B3PW91 run on trigonal InMgTlCl6 [No. 149] finished: volume per atom = 30.4 A^3/atom
LDA run on orthorhombic TaCa2NaO5 [No. 71] finished: volume per atom = 13.5 A^3/atom
PBEsol run on trigonal AlGa2P3 [No. 156] finished: volume per atom = 20.2 A^3/atom
r2SCAN+D3(BJ)+SOC run on InAlN2 [R3m] finished: volume per atom = 12.8 A^3/atom
HSEsol run on tetragonal Rh4MgCa3N4 [No. 139] finished: volume per atom = 14.9 A^3/atom
r2SCAN+rVV10 run on trigonal Cd2MgO3 [No. 164] finished: volume per atom = 11.8 A^3/atom
r2SCAN run on MgPb4Se2S3 [Imm2] finished: volume per atom = 26.2 A^3/atom
MACE-MPA-0 (machine-learned potential) run on cubic CuPdMgSi [No. 216] finished: volume per atom = 14.3 A^3/atom
SOGGA run on orthorhombic Ag4Au3 [No. 71], +2.4% axial strain in the [010] direction finished: volume per atom = 16.6 A^3/atom
LDA run on Ti2Ru3PtAl2 [P4/mmm] finished: volume per atom = 13.6 A^3/atom
BEEF-vdW run on orthorhombic SnGe3Si6 [No. 44] finished: volume per atom = 22.8 A^3/atom
SCAN+rVV10 run on Ga2S3 [Imm2], +0.5% biaxial strain in the (001) plane finished: volume per atom = 21.4 A^3/atom; vs measured: unstrained Ga2S3 (Cc): volume 21.34 Å³/atom (294 K, diffraction)
PET-MAD-S 1.6 (machine-learned potential) run on orthorhombic CaBa2Na3P2Sb [No. 38] finished: volume per atom = 28.3 A^3/atom
MACE-MPA-0 (machine-learned potential) run on YPdAg4 [F-43m] finished: volume per atom = 19.5 A^3/atom
HSE06+D3 run on triclinic InBrCl2 [No. 1] finished: volume per atom = 29.4 A^3/atom
r2SCAN run on hexagonal GaP, +1.2% equibiaxial strain in (10-10) finished: volume per atom = 20.6 A^3/atom; vs measured: unstrained GaP (F-43m): volume 20.24 Å³/atom (diffraction)
SevenNet-l3i5 (machine-learned potential) run on monoclinic InLi5O4 [No. 10] finished: volume per atom = 9.5 A^3/atom
BEEF-vdW run on rhombohedral FeLaO3, +2.4% equibiaxial strain in (0001) finished: volume per atom = 12.5 A^3/atom; vs measured: unstrained FeLaO3 (Pnma): volume 12.10 Å³/atom (50 K, diffraction)
r2SCAN0 run on monoclinic Ga6SbAs5 [No. 8] finished: volume per atom = 23.6 A^3/atom
r2SCAN+rVV10 run on rhombohedral Ag2SiTeO6 [No. 146] finished: volume per atom = 12.1 A^3/atom
mBEEF run on trigonal CMo2 [No. 164] finished: volume per atom = 12.3 A^3/atom
r2SCAN run on tetragonal Hg3MgS4 [No. 121] finished: volume per atom = 25.1 A^3/atom
HSE06 run on hexagonal ZnIrLa [No. 187], +0.8% axial strain in the [1-100] direction finished: volume per atom = 22.0 A^3/atom
PBEsol run on tetragonal AgZnCa4 [No. 97] finished: volume per atom = 29.7 A^3/atom
LDA run on SrYAl4 [F-43m], +1% biaxial strain in the (110) plane finished: volume per atom = 20.9 A^3/atom
HSE06 run on rhombohedral FeYB2O6 [No. 148] (remark: not the ground state) finished: volume per atom = 10.3 A^3/atom
HISS run on tetragonal AuPtSr2 [No. 123] finished: volume per atom = 26.6 A^3/atom
HSE06 run on L12-ordered PtFe3, -1.2% equibiaxial strain in (110) finished: volume per atom = 13.8 A^3/atom; vs measured: unstrained PtFe3 (Pm-3m): volume 12.97 Å³/atom (diffraction)
LDA run on monoclinic SnH4 [No. 15], at a pressure of 3 GPa (remark: doubtful: it relaxed to a cell whose proportions differ from the given one's by over 8%) finished: volume per atom = 10.2 A^3/atom
PET-MAD-S 1.6 (machine-learned potential) run on cubic TaAu3Se4 [No. 215] finished: volume per atom = 27.0 A^3/atom
LC-ωPBE run on Ag3ZrF7 [Cm] finished: volume per atom = 15.9 A^3/atom
PET-OMat-S (machine-learned potential) run on orthorhombic BaSi2 [No. 62] finished: volume per atom = 29.7 A^3/atom; vs measured: volume 29.03 Å³/atom (diffraction)